Experimentally, bulk CaSi2 (6-layer polytype, R-3m) has a band gap of 0 eV (metallic, no gap).
Task: estimate the DFT-PBEsol result for the (11-20) EuGe2-type calcium disilicide surface [#164] (11.6 Å slab).
Answer: calculated VBM–CBM gap 0.00 eV

As measured, AlGaO3 (alloy, R-3c) has a band gap of 6.45 eV (film, XPS energy-loss onset).
Task: estimate the HSEsol result for the (100) orthorhombic AlGaO$_{3}$ surface [#31] (9.2 Å slab) (remark: doubtful: the cells may differ in a second way, such as a distortion that only some of them made, so their differences needn't come from the stated change).
Answer: calculated VBM–CBM gap 4.22 eV

As measured, bulk CuGaSe2 (chalcopyrite, I-42d) has a band gap of 1.68 eV.
Q: What does HSEsol give for the (110) chalcopyrite CGSe surface [#122] (8.0 Å slab)?
A: The calculated VBM–CBM gap is 1.96 eV.

Task: estimate the RPBE result for a (111)-oriented film of gold (approximately 7 Å thick, with Ag on the outermost Au sites).
Answer: calculated VBM–CBM gap 0.00 eV

Measurements on bulk MoGe2 (phase not stated) find a band gap of 0 eV (metallic, no gap).
Task: estimate the DFT-r2SCAN result for the (100) alpha-molybdenum digermanide surface (6.3 Å slab).
Answer: calculated VBM–CBM gap 0.00 eV

Q: What does r2SCAN+D3(BJ) give for AlGa3P2As2 [Fmm2]?
A: The calculated VBM–CBM gap is 1.62 eV.

Task: estimate the DFT-PBEsol result for the (11-20) surface of SnGe3 [R3m] (4.2 Å film, hydrogen-capped).
Answer: calculated VBM–CBM gap 1.61 eV

Q: What does DFT-HSE06 give for the (10-10) surface of In6SbAs2P3 [P31m] (19.5 Å film)?
A: The calculated VBM–CBM gap is 1.13 eV.

Measurements on GaSb (P63mc) find a band gap of 0.84 eV (nanostructure, monochromated valence EELS onset).
Q: What does GLLB-SC give for the (10-10) 2H-gallium(III) antimonide surface (11.2 Å slab)?
A: The calculated VBM–CBM gap is 0.78 eV.

When bulk InAu (phase not stated) is measured, the band gap is 0 eV (a metal, no gap).
Q: What does PBE+rVV10L give for the (110) tetragonal InAu surface [#123] (5.3 Å slab)?
A: The calculated VBM–CBM gap is 0.00 eV.

Task: estimate the DFT-PBE result for the (100) tetragonal tetrapalladium sulfide surface [#114] (10.4 Å slab).
Answer: calculated VBM–CBM gap 0.00 eV

Task: estimate the DFT-PBEsol result for cubic Eu$_{4}$ClF$_{7}$ [#215].
Answer: calculated VBM–CBM gap 0.00 eV

When bulk Re (phase not stated) is measured, the band gap is 0 eV (a metal, no gap).
Q: What does DFT-PBEsol give for the (10-10) surface of Re [P63/mmc] (9.6 Å film)?
A: The calculated VBM–CBM gap is 0.00 eV.

Q: What does WC give for the (110) surface of VNiSi [F-43m] (5.8 Å film)?
A: The calculated VBM–CBM gap is 0.00 eV.

In the lab, bulk SnO2 (rutile, P42/mnm) shows a band gap of 3.8 eV (powder, UV-vis-NIR diffuse reflectance).
Q: What does DFT-PBEsol give for the (100) rutile tin(IV) oxide surface [#136] (7.2 Å slab)?
A: The calculated VBM–CBM gap is 1.68 eV.

Experimentally, bulk ZnS (sphalerite, F-43m) has a band gap of 3.6 eV.
Q: What does revPBE+D3 give for the (110) zinc-blende ZnS surface [#216] (7.7 Å slab)?
A: The calculated VBM–CBM gap is 2.50 eV.

Q: What does DFT-PBE give for the (110) orthorhombic Li$_{3}$PS$_{2}$Se$_{2}$ surface [#42] (5.8 Å slab)?
A: The calculated VBM–CBM gap is 2.27 eV.

Task: estimate the DFT-PBE result for the (001) monoclinic BiNaO$_{2}$ surface [#11] (19.4 Å slab) (remark: doubtful: the cells may differ in a second way, such as a distortion that only some of them made, so their differences needn't come from the stated change).
Answer: calculated VBM–CBM gap 1.90 eV

Q: What does DFT-PBE give for a (010)-oriented film of titanium monosilicide (approximately 9 Å thick, with Al on the outermost Si sites)?
A: The calculated VBM–CBM gap is 0.00 eV.

Q: What does DFT-PBEsol give for the (100) orthorhombic VTa surface [#65] (9.6 Å slab)?
A: The calculated VBM–CBM gap is 0.00 eV.

Task: estimate the DFT-PBE result for monoclinic Nb$_{2}$TaCN$_{2}$ [#6].
Answer: calculated VBM–CBM gap 0.00 eV

Task: estimate the PBE+D3(BJ) result for a sheet of Cd2SbPS6 [Cm] (2 layers).
Answer: calculated VBM–CBM gap 1.29 eV

Q: What does DFT-PBEsol give for the (110) orthorhombic Zn$_{2}$La surface [#74] (7.9 Å slab)?
A: The calculated VBM–CBM gap is 0.00 eV.

Q: What does PBEsol+SOC give for the (11-20) rhombohedral SnCSi$_{6}$ surface [#160] (3.7 Å slab)?
A: The calculated VBM–CBM gap is 0.19 eV.